Computed values

A neutral Ag-on-Cu antisite defect (AgCu) in AgCuO (silver copper oxide) in Cmme, no. 67 (24-atom cell, from the pure elements) was studied in PET-OMat-S (machine-learned potential), where its defect formation energy equals 0.58 eV.
Within r2SCAN meta-GGA, the (010) surface of Al3P2As in Imm2 (17.6 Å film) is found to have an electron affinity (EA) of 4.39 eV.
A vanadium-on-Mo substitution in a sheet of ordered W0.5Mo0.5S2 (under +2% of biaxial strain in its plane, 25% V) was studied in SCAN (remark: doubtful: the moment doesn't fit the electron count, so bands are partly filled on this k-mesh), where its net spin magnetisation per cell equals 0.500 Bohr magnetons and its maximum spin magnetic moment on a single atom equals 0.462 Bohr magnetons.
Within DFT (PBEsol), the (001) surface of KAgSiO3 in C2/c (7.5 Å film) is found to have an electron affinity (EA) of 2.89 eV.
Measurements on ZnO (hexagonal, P63mc) find an electron affinity of 4.57 eV. The (001) surface of rock-salt ZnO in Fm-3m, no. 225 (10.7 Å film) was studied in PBE+D3(BJ), where its electron affinity (EA) equals 4.35 eV.
In the lab, SiC (R3m) shows a = 3.07 Å (15R, 298 K). 15R-SiC was studied in DFT (PBE), where its unit-cell parameter a equals 3.093 Å and its unit-cell parameter c equals 37.96 Å.
A sheet of ZrSnS4 in P2/m (1 layer) was studied in rVV10, where its VBM depth below vacuum equals 6.72 eV.
Within DFT-LDA, the (100) surface of beta-Ga2O3 in C2/m (12.1 Å film) (remark: doubtful: it includes the strain energy of another functional's geometry) is found to have a surface energy per unit area of 0.82 J m-2.
The (010) surface of ordered Zr0.5Ti0.5Si in Pmn21, no. 31 (6.8 Å film) was studied in DFT (PBE), where its E_vac − EF equals 2.70 eV.
The (111) surface of vacancy-ordered double perovskite Cs2SnCl6 in Fm-3m (18.6 Å film) was studied in DFT (PBE), where its surface energy per unit area equals 0.06 J m-2.
In experiments on bulk SiO2 (P42/mnm), the optical gap is 8.75 eV (single crystal, 290 K, optical absorption threshold). Within r2SCAN meta-GGA, the (100) surface of α-cristobalite SiO2 in P41212 (10.1 Å film) is found to have a calculated lowest direct bandgap of 3.085 eV.
Within PBE0, As substituting for Se in TiSnS3Se in P3m1 (1 in 4) (remark: doubtful) is found to have a net spin magnetisation per cell of 0.002 Bohr magnetons and a maximum spin magnetic moment on a single atom of 0.004 Bohr magnetons.
The (001) surface of MoPt2-type VPt2 in Immm (12.6 Å film) was studied in rev-vdW-DF2, where its E_vac − EF equals 5.45 eV.
The (100) surface of Be2 Cd3 S4 Te1 in I-4m2, no. 119 (3.9 Å film) was studied in DFT (PBEsol), where its VBM depth below vacuum equals 4.43 eV.
A Bi-on-Ge substitution (BiGe) (next to 3 Si and 1 Sn) in C1 Ge2 Si2 Sn1 in P3m1, no. 156 (1 in 8) was studied in SevenNet-0+D3(BJ) (machine-learned potential), where its ΔE_sub equals 1.05 eV.
When bulk Mg2Ge (Fm-3m) is measured, the band gap is 0.57 eV (0 K, indirect). Within HSE06@PBE, the (111) surface of antifluorite Mg2Ge (3.7 Å film) is found to have a calculated Eg of 1.22 eV.
Within DFT (PBEsol), the (110) surface of rock-salt InN in Fm-3m, no. 225 (9.8 Å film) is found to have an E_vac − EF of 4.45 eV.
InGa2Al3N6 (indium gallium aluminum nitride) in Cm, no. 8 was studied in mBJ, where its calculated largest gap near EF equals 2.964 eV and its calculated E_LUMO − E_HOMO equals 2.964 eV.
Measurements on CdSe (phase not stated) find an ionisation energy of 6.62 eV (single crystal, (110) face, 1x1 surface). Within DFT (PBE), the (110) surface of zinc-blende CdSe in F-43m (4.4 Å film) is found to have a VBM depth below vacuum of 5.75 eV.
The (100) surface of Pb2 Se2 Sn1 Te1 in Imm2, no. 44 (8.7 Å film) was studied in HSE06 hybrid DFT, where its calculated lowest direct bandgap equals 1.091 eV.
Mn substituting for Zn in Cu5Zn2 in R-3m (25% Mn) was studied in DFT (PBE), where its density of electronic states g(E) within roughly 0.4 eV on either side of the Fermi level equals 0.384 states/eV per atom, its spin polarisation in the vicinity of the Fermi level equals -8.46 %, its net spin magnetisation per cell equals 2.992 Bohr magnetons and its maximum spin magnetic moment on a single atom equals 2.785 Bohr magnetons.
Measurements on bulk ZrO2 (P21/c) find a band gap of 5.5 eV. The (001) surface of monoclinic ZrO2 in P21/c, no. 14 (10.4 Å film) was studied in HSE06@PBE, where its calculated Eg equals 5.45 eV.
The (001) surface of Fe-Co-Ni compound Fe2CoNi in Cmcm, no. 63 (6.2 Å film) was studied in DFT (PBE), where its E_vac − EF equals 4.76 eV.
A neutral Zr-site vacancy (VZr) (site 2 of 2) in ordered Hf0.25Zr0.75O2 in Pmm2, no. 25 (24-atom cell) was studied in rev-vdW-DF2, where its calculated largest gap near EF equals 3.177 eV and its calculated E_LUMO − E_HOMO equals 3.177 eV.
Within DFT (PBEsol), a sheet of MoWTe4 is found to have a Γ-point frequency of the computational cell's topmost phonon branch of 287.6 cm^-1.
The (11-20) surface of C1 Ga2 S1 in R3m, no. 160 (10.5 Å film) was studied in DFT (PBEsol), where its electron affinity (EA) equals 4.11 eV.
monoclinic NaOH in P21/m was studied in HSE06@PBE, where its calculated largest gap near EF equals 4.566 eV and its calculated E_LUMO − E_HOMO equals 4.566 eV.
As measured, SrTiO3 (Pm-3m) has a band gap of 3.1 eV (powder, diffuse reflectance). SrTiO3 (strontium titanium oxide) in P63/mmc, no. 194 was studied in HSE06 hybrid DFT, where its calculated largest gap near EF equals 3.348 eV and its calculated E_LUMO − E_HOMO equals 3.348 eV.
The (110) surface of ordered Zr0.5Ti0.5Si2 in F222, no. 22 (8.5 Å film) was studied in DFT (PBE), where its density of electronic states g(E) within roughly 0.2 eV on either side of the Fermi level equals 0.598 states/eV per atom.
Within RPBE, ordered Cd0.5Hg0.5Se in Pmn21, no. 31 is found to have a calculated E_LUMO − E_HOMO of 0.021 eV.
Zn replacing B in LiBSiO4 in I-4 (substitution level 1/5) was studied in r2SCAN meta-GGA, where its net spin magnetisation per cell equals 1 Bohr magnetons and its maximum spin magnetic moment on a single atom equals 0.138 Bohr magnetons.
Within PET-OMAD-S (machine-learned potential), Al1 Ga1 N1 P1 in Pmc21, no. 26 is found to have a Debye temperature from elastic constants of 554.8 K.